First-principles data

Compound	Symmetry	Theory	Remark	Result	experiment
KSb	P21/c	HSEsol	-	unit cell dimension a 7.165 Å; b lattice parameter 6.897 Å; c lattice constant 13.336 Å; β 115.23 °	a = 7.156, b = 6.917, c = 13.355 Å (diffraction, on the paper's own axes)
NiPS3	C2/m	MS2	-	unit cell dimension a 5.820 Å; b lattice parameter 10.081 Å; c lattice constant 7.023 Å; β 106.11 °	a = 5.816, b = 10.074, c = 6.621 Å (monoclinic layered, single crystal, 293 K, single-crystal XRD, on the paper's own axes)
GeIn2Na2S6	Cc	revPBE+D3	-	unit cell dimension a 12.211 Å; b lattice parameter 7.602 Å; c lattice constant 12.170 Å; β 109.57 °	a = 12.165, b = 7.821, c = 12.236 Å (single crystal, 293 K, single-crystal X-ray diffraction, on the paper's own axes)
BiITe	P3m1	vdW-DF3-opt2	-	unit cell dimension a 4.368 Å; c lattice constant 6.875 Å	a = 4.31, c = 6.83 Å (CdI2 type (C6))
BaNd2CuO5	P4/mbm	PBE0	-	unit cell dimension a 6.710 Å; c lattice constant 5.822 Å	a = 6.695, c = 5.819 Å (diffraction)
In3Pd2	P-3m1	GGA-PBE	-	unit cell dimension a 4.607 Å; c lattice constant 5.621 Å	a = 4.53, c = 5.5 Å (D5_13 type)
M'-type O4TaY	-	r²SCAN	-	unit cell dimension a 5.118 Å; b lattice parameter 5.467 Å; c lattice constant 5.306 Å; β 96.56 °	a = 5.11, c = 5.292 Å (XRD, on the paper's own axes)
NH4Cl	P-43m	LAK	-	unit cell dimension a 3.827 Å	-
CdCl2-type Cl2Fe	-	r2SCAN+D4	-	unit cell dimension a 3.554 Å; c lattice constant 17.604 Å	a = 3.593, c = 17.58 Å (lawrencite, rhombohedral)
Bi2Cl3Cs3I6	P-3m1	B3LYP	it relaxed far from the starting structure	unit cell dimension a 8.565 Å; c lattice constant 10.973 Å	a = 8.244, c = 10.034 Å (trigonal layered <111> halide perovskite, 300 K, synchrotron powder XRD refinement)
Cs3Bi2Br9	P-3m1	GGA-PBE	-	unit cell dimension a 8.204 Å; c lattice constant 10.113 Å	a = 7.98, c = 9.87 Å (powder X-ray diffraction)
Ba4Ga5LiSe12	P-421c	revPBE+D3	-	unit cell dimension a 13.526 Å; c lattice constant 6.491 Å	a = 13.591, c = 6.515 Å (93 K, diffraction)
blue vitriol (CuSO4·5H2O)	-	vdW-DF3-opt2	-	unit cell dimension a 5.970 Å; b lattice parameter 6.007 Å; c lattice constant 10.690 Å; α 77.70 °; β 82.37 °; unit cell angle ∠(a, b) 73.11 °	a = 5.968, b = 6.096, c = 10.637 Å (single crystal, 100 K, single-crystal X-ray diffraction, on the paper's own axes)
CrF3	R-3c	AM05	-	unit cell dimension a 5.084 Å; c lattice constant 13.140 Å	a = 4.98, c = 13.22 Å (trigonal)
rock-salt YbS	Fm-3m	LAK	-	unit cell dimension a 5.633 Å	a = 5.696 Å (cubic)
O3Sm2	C2/m	HSE	-	unit cell dimension a 14.260 Å; b lattice parameter 3.604 Å; c lattice constant 8.848 Å; β 100.12 °	a = 14.16, b = 3.621, c = 8.84 Å (powder X-ray diffraction, on the paper's own axes)
BiMnO3	C2/c	vdW-DF3-opt2	-	unit cell dimension a 9.545 Å; b lattice parameter 5.527 Å; c lattice constant 9.673 Å; β 108.53 °	a = 9.552, b = 5.627, c = 9.878 Å (single crystal, 300 K, single-crystal X-ray diffraction, on the paper's own axes)
orthorhombic perovskite NdO3Sc	-	LAK	-	unit cell dimension a 5.838 Å; b lattice parameter 8.092 Å; c lattice constant 5.622 Å	a = 5.776, b = 8.003, c = 5.576 Å (orthorhombic perovskite, Pnma setting, powder X-ray diffraction, on the paper's own axes)
Y-124 (Ba2Cu4O8Y)	-	optB86b-vdW	-	unit cell dimension a 3.887 Å; b lattice parameter 27.012 Å; c lattice constant 3.838 Å	a = 3.869 Å (powder XRD, on the paper's own axes)
Li2O4W	R-3	r2SCAN+D4	-	unit cell dimension a 14.338 Å; c lattice constant 9.573 Å	a = 14.361, c = 9.602 Å (diffraction)
AgVO2(IO3)2	Pccn	RPBE	it relaxed far from the starting structure	unit cell dimension a 12.305 Å; b lattice parameter 21.565 Å; c lattice constant 13.986 Å	-
C2Gd	I4/mmm	revPBE	-	unit cell dimension a 3.769 Å; c lattice constant 6.298 Å	a = 3.718, c = 6.275 Å (α, tetragonal CaC2 type)
Heusler Rh2CuSn	Fm-3m	SCAN	-	unit cell dimension a 6.137 Å	a = 6.146 Å (L21 Heusler, powder, 298 K)
rhombohedral IKO3	-	BLYP	-	unit cell dimension a 6.380 Å; c lattice constant 8.742 Å	-